DFT results

zinc-blende SiGe, neutral native germanium interstitial, calculated in a cell of 32 atoms by DFT-LDA -> calculated largest energy gap near the Fermi level 0.243 eV, calculated ε(lowest unoccupied) − ε(highest occupied) 0.243 eV; vs experiment: Si0.5Ge0.5 (alloy, amorphous): optical gap 1.45 eV (film, hydrogenated a-Si,Ge:H, about 50 at.% Ge, glow discharge, Tauc plot)
orthorhombic AlGa₃P₄ (#25) by HSE06@PBE -> calculated largest energy gap near the Fermi level 2.269 eV, calculated ε(lowest unoccupied) − ε(highest occupied) 2.269 eV
MoSBr (F-43m) by HSE06@PBE -> calculated largest energy gap near the Fermi level 1.710 eV, calculated ε(lowest unoccupied) − ε(highest occupied) 1.710 eV
monoclinic AlLiAs₂O₇ (#5) by HSE06@PBE -> calculated largest energy gap near the Fermi level 4.993 eV, calculated ε(lowest unoccupied) − ε(highest occupied) 4.993 eV
hexagonal Cd₃SeTe₂ (#186), neutral cadmium-site vacancy (next to 4 Te), calculated in a cell of 36 atoms by RPBE (remark: doubtful: the moment doesn't fit the electron count, so bands are partly filled on this k-mesh) -> calculated largest energy gap near the Fermi level 0.374 eV, calculated ε(lowest unoccupied) − ε(highest occupied) 0.000 eV
rhombohedral AlGaO₃ (#161), silicon at the gallium position, sublattice concentration 1/8 by DFT (PBE) -> calculated largest energy gap near the Fermi level 3.823 eV, calculated ε(lowest unoccupied) − ε(highest occupied) 0.000 eV; vs experiment: AlGaO3 (alloy, R-3c): band gap 6.45 eV (film, XPS energy-loss onset)
trigonal Mg₄GeSnO₈ (#156), lithium at the magnesium position (site 2 of 2), sublattice concentration 1/8 by HSE06 hybrid DFT -> calculated largest energy gap near the Fermi level 3.611 eV, calculated ε(lowest unoccupied) − ε(highest occupied) 0.000 eV, total spin moment per cell 1 μ_B, max. atomic spin moment m_s 0.252 μ_B
beta-carborundum, phosphorus at the carbon position, sublattice concentration 1/27 by HSE06 hybrid DFT -> calculated largest energy gap near the Fermi level 2.023 eV, calculated ε(lowest unoccupied) − ε(highest occupied) 0.000 eV; vs experiment: undoped SiC (F-43m): band gap 2.3 eV
orthorhombic magnesium diselenite (#60) by HSE06+D3(BJ) -> calculated largest energy gap near the Fermi level 4.248 eV, calculated ε(lowest unoccupied) − ε(highest occupied) 4.248 eV
monoclinic HfO2 (P21/c) by HSE06@PBE -> calculated largest energy gap near the Fermi level 5.841 eV, calculated ε(lowest unoccupied) − ε(highest occupied) 5.841 eV; vs experiment: band gap 5.7 eV (monoclinic)
trigonal AlGa₅P₄As₂ (#156), zinc at the gallium position (site 2 of 5), doped with 5% zinc by r2SCAN meta-GGA -> calculated largest energy gap near the Fermi level 1.488 eV, calculated ε(lowest unoccupied) − ε(highest occupied) 0.000 eV
tetragonal Ag₂MgSiS₄ (#82), neutral magnesium-site vacancy, calculated in a cell of 32 atoms by DFT (PBE) -> calculated largest energy gap near the Fermi level 2.110 eV, calculated ε(lowest unoccupied) − ε(highest occupied) 0.000 eV
trigonal Al₄GaInN₆ (#156) by HSEsol -> calculated largest energy gap near the Fermi level 2.593 eV, calculated ε(lowest unoccupied) − ε(highest occupied) 2.593 eV
kalsilite (AlKSiO₄) (#173), antimony at the silicon position, sublattice concentration 1/6 by r2SCAN+rVV10 -> calculated largest energy gap near the Fermi level 2.216 eV, calculated ε(lowest unoccupied) − ε(highest occupied) 1.116 eV
trigonal ZnBeO₂ (#156), aluminum at the zinc position, sublattice concentration 1/9 by DFT (PBE) -> calculated largest energy gap near the Fermi level 2.211 eV, calculated ε(lowest unoccupied) − ε(highest occupied) 0.000 eV
NaZnAs (P4/nmm), neutral As vacancy, 24-atom cell by PBE0 -> calculated largest energy gap near the Fermi level 0.475 eV, calculated ε(lowest unoccupied) − ε(highest occupied) 0.000 eV
ZrCl4 (P-1), I substituting for Cl (2-fold site), 1 in 24 by PBE+D3(BJ) -> calculated largest energy gap near the Fermi level 2.851 eV, calculated ε(lowest unoccupied) − ε(highest occupied) 2.851 eV
cubic ZnMg₃S₄ (#221), neutral native zinc interstitial, calculated in a cell of 32 atoms by mBJ -> calculated largest energy gap near the Fermi level 1.125 eV, calculated ε(lowest unoccupied) − ε(highest occupied) 0.594 eV
monoclinic Al₂Ga₄P₅N (#5), neutral gallium-site vacancy (next to 4 P), calculated in a cell of 36 atoms by r2SCAN meta-GGA -> calculated largest energy gap near the Fermi level 0.829 eV, calculated ε(lowest unoccupied) − ε(highest occupied) 0.000 eV
trigonal Mg₃H₄O₅ (#164), antimony at the magnesium position (site 1 of 2), sublattice concentration 1/12 by r2SCAN+D3(BJ) -> calculated largest energy gap near the Fermi level 1.007 eV, calculated ε(lowest unoccupied) − ε(highest occupied) 0.715 eV
trigonal CdPbI₄ (#156), neutral iodine-site vacancy (site 1 of 4), calculated in a cell of 24 atoms by PBE0 -> calculated largest energy gap near the Fermi level 1.671 eV, calculated ε(lowest unoccupied) − ε(highest occupied) 1.351 eV, total spin moment per cell 1 μ_B, max. atomic spin moment m_s 0.105 μ_B
monoclinic SnSSe (#5) by PBE0 -> calculated largest energy gap near the Fermi level 2.036 eV, calculated ε(lowest unoccupied) − ε(highest occupied) 2.036 eV; vs experiment: SnSSe (alloy, P-3m1): band gap 1.59 eV (nanostructure, diffuse reflectance)
trigonal Cd₂SSe (#156), neutral sulfur antisite on the selenium site, calculated in a cell of 36 atoms by r2SCAN+rVV10 -> calculated largest energy gap near the Fermi level 1.227 eV, calculated ε(lowest unoccupied) − ε(highest occupied) 1.227 eV
HAlO2 (Cmc21), under +0.8% of biaxial strain in the (010) plane by r2SCAN+D3(BJ) -> calculated largest energy gap near the Fermi level 6.142 eV, calculated ε(lowest unoccupied) − ε(highest occupied) 6.142 eV
W3MoS4Se4 (Pm), P substituting for S (site 1 of 4), 1 in 8 by r2SCAN+D3(BJ) -> calculated largest energy gap near the Fermi level 0.367 eV, calculated ε(lowest unoccupied) − ε(highest occupied) 0.000 eV
trigonal Zn₂MgO₃ (#156), iron at the zinc position (site 4 of 4), doped with 8.33% iron by DFT (PBEsol) (remark: doubtful: the moment doesn't fit the electron count, so bands are partly filled on this k-mesh) -> calculated largest energy gap near the Fermi level 0.604 eV, calculated ε(lowest unoccupied) − ε(highest occupied) 0.000 eV; vs experiment: Zn2MgO3 (alloy, P63mc): band gap 3.99 eV (film, optical transmission)
orthorhombic Ga₃PAsSb (#44), aluminum at the gallium position (next to 2 P and 2 Sb), sublattice concentration 1/15 by DFT (PBEsol) -> calculated largest energy gap near the Fermi level 0.325 eV, calculated ε(lowest unoccupied) − ε(highest occupied) 0.325 eV
θ-Al2O3 (C2/m), Zr substituting for Al (4-fold site), 1 in 12 by WC -> calculated largest energy gap near the Fermi level 3.554 eV, calculated ε(lowest unoccupied) − ε(highest occupied) 0.285 eV; vs experiment: undoped Al2O3 (θ, C2/m): band gap 7.4 eV
monoclinic SiGeN₂O (#4) by HSE06@PBE -> calculated largest energy gap near the Fermi level 5.161 eV, calculated ε(lowest unoccupied) − ε(highest occupied) 5.161 eV
trigonal MoWSSe₃ (#156), indium at the molybdenum position, sublattice concentration 1/4 by DFT (PBEsol) (remark: doubtful) -> calculated largest energy gap near the Fermi level 0.452 eV
trigonal W₂S₂SeTe (#156), neutral tellurium-site vacancy, calculated in a cell of 24 atoms by r2SCAN+D3(BJ) -> calculated largest energy gap near the Fermi level 0.343 eV, calculated ε(lowest unoccupied) − ε(highest occupied) 0.343 eV
stishovite (silicon(IV) oxide), neutral native oxygen interstitial, biaxially strained by -3.6% in the (001) plane, cell of 24 atoms by HSE06@PBE -> calculated largest energy gap near the Fermi level 7.816 eV, calculated ε(lowest unoccupied) − ε(highest occupied) 7.816 eV; vs experiment: undoped SiO2 (P42/mnm): optical gap 8.75 eV (single crystal, 290 K, optical absorption threshold)